Computed values

Compound & Symmetry & Case & experimental value & Theory & Remark & Result \\
\hline
TiCu2Al & Fm-3m & Re substituting for Cu, 1 in 16 & - & r2SCAN & - & N(E) within ~0.4 eV of E$_F$ 0.398 states/eV per atom \\
AgCa$_2$Si$_3$ & Fmmm, no. 69 & palladium replacing silver, 1 in 4 & - & LDA & doubtful: it includes the strain energy of another functional's geometry & ΔE$_{sub}$ -1.26 eV \\
Mg$_2$Y$_3$ & P4/mmm, no. 123 & - & - & PET-MAD-S 1.6 (machine-learned potential) & - & V/N 29.0 A^3/atom \\
Mg3Y3Pt2Al & P-62m & - & - & PBEsol & - & V/N 21.5 A^3/atom \\
LaPd4B & P6/mmm & neutral Pd vacancy (6-fold site), 36-atom cell & - & r2SCAN & - & mean outward displacement of first-shell atoms from the defect site -0.013 angstrom; largest displacement magnitude among host-lattice atoms 0.043 angstrom \\
BaPd2Ga & R-3m & (11-20) surface, 6.6 Å film & - & HSEsol+SOC & doubtful: it includes the strain energy of another functional's geometry & surface energy 0.92 J/m² \\
N$_2$ScY & I4$_1$/amd, no. 141 & - & - & LDA & - & formation energy -2.22 eV/atom \\
F$_7$RbTl$_2$ & Cmmm, no. 65 & - & - & PET-MAD-S 1.6 (machine-learned potential) & - & V/N 16.9 A^3/atom \\
AgBaSe$_3$Y & Cmcm, no. 63 & - & - & HSE06 & - & formation energy -1.78 eV/atom \\
AsC$_2$Hf$_4$Se & P$\bar{6}$m2, no. 187 & - & - & r2SCAN & - & V/N 15.8 A^3/atom \\
Co2FeNi & Pmm2 & - & - & PBEsol & - & V/N 10.5 A^3/atom \\
NiO$_4$W & P2/c, no. 13 & antimony replacing nickel, 1 in 4 & - & AK13 & not the ground state & net spin magnetic moment per cell 5 μB; largest on-site spin moment 1.589 μB \\
Hf2Zr2S5Te3 & P1 & neutral Te vacancy (site 3 of 3), 24-atom cell, from the pure elements & - & HSE06+D3(BJ) & doubtful: it includes the strain energy of another functional's geometry & defect formation energy 3.62 eV \\
Ca$_2$Si$_2$SrZn$_2$ & R$\bar{3}$m, no. 166 & neutral interstitial calcium, 28-atom cell & - & r2SCAN & - & largest displacement magnitude among host-lattice atoms 3.437 angstrom \\
NbTaVW & - & (110)-oriented film, about 11 Å thick, with Mo for the outermost Nb & - & PBEsol & - & N(E) within ~0.2 eV of E$_F$ 1.095 states/eV per atom \\
Bi$_2$MnTe$_4$ & P$\bar{1}$, no. 2 & neutral bismuth vacancy defect (7-fold site), 28-atom cell, from the pure elements & - & r2SCAN & not the ground state & defect formation energy 1.73 eV \\
Cu$_3$PSe$_4$ & Pmn2$_1$, no. 31 & - & a = 7.697, b = 6.661, c = 6.381 Å (diffraction, on the paper's own axes) & r2SCAN & - & unit cell dimension a 7.676 angstrom; lattice constant b 6.668 angstrom; length of lattice vector c 6.377 angstrom \\
BaSi2-type Ge$_2$Sr & - & - & - & r²SCAN+D3(BJ)-ATM+SOC & - & formation energy -0.57 eV/atom \\
HfTi2Si2 & P4/mbm & (100) surface, 6.9 Å film & - & HSE12s & doubtful: it includes the strain energy of another functional's geometry & surface energy 2.59 J/m² \\
LaNbOP & P4/nmm, no. 129 & (100) facet, 12.0 Å film & - & LDA & doubtful: it includes the strain energy of another functional's geometry & surface energy 1.57 J/m² \\
Hf$_2$N$_6$W$_3$Zr & P3, no. 143 & - & - & LDA & - & N(E) within ~0.4 eV of E$_F$ 0.169 states/eV per atom \\
InN$_3$ScY & P2/m, no. 10 & neutral yttrium vacancy defect, 24-atom cell & - & HSE12s & doubtful: the run may have ended in a false, metastable or unconverged electronic or spin state & calculated max. energy gap near E$_F$ 1.156 eV; net spin magnetic moment per cell 0.485 μB; largest on-site spin moment 0.398 μB \\
Li$_2$Na$_3$O$_5$Sb & Cm, no. 8 & - & - & r²SCAN50 & doubtful: it includes the strain energy of another functional's geometry & mixing enthalpy with respect to C2/m Li$_5$SbO$_5$ and C2/m Na$_5$SbO$_5$ 39.92 meV atom⁻¹ \\
V4W5 & C2/m & (010) surface, 4.3 Å film & - & r2SCAN & - & surface energy 3.23 J/m² \\